First-principles data

According to DFT (r2SCAN), AlAs$_4$GaIn$_3$P in C2, No. 5 (ε$_{biax}$ = -1.5% in the (100) plane) has a volume of 25 Å³/atom. According to DFT-PBEsol, AgLi$_3$Lu$_4$S$_8$ in P$\bar{3}$m1, No. 164 has a volume of 19 Å³/atom. According to CHGNet 0.3.0 (machine-learned potential), Ag$_2$GaGeO$_6$Y in C2, No. 5 (3 GPa) has a volume of 14 Å³/atom. At the N12 level, Cu2HgSiSeTe3 in Cm shows a volume of 26 Å³/atom. At the rev-vdW-DF2 level, TiOCl (titanium(III) oxychloride) in Pmmn, No. 59 (-1.5% uniaxial deformation along [010]) shows a volume of 16 Å³/atom. Experiment gives unstrained TiOCl (Pmmn) a volume of 17.06 Å³/atom (diffraction). According to DFT (r2SCAN), BeCd$_5$S$_5$Se in Cm, No. 8 has a volume of 24 Å³/atom. According to PET-OMAD-S (machine-learned potential), In$_5$P$_2$Sb$_3$ in Imm2, No. 44 has a volume of 31 Å³/atom. According to MACE-MPA-0 (machine-learned potential), Ir$_2$PuSi$_2$ in P4/nmm, No. 129 (+0.75% uniaxial deformation along [110]) (remark: not the ground state) has a volume of 17 Å³/atom.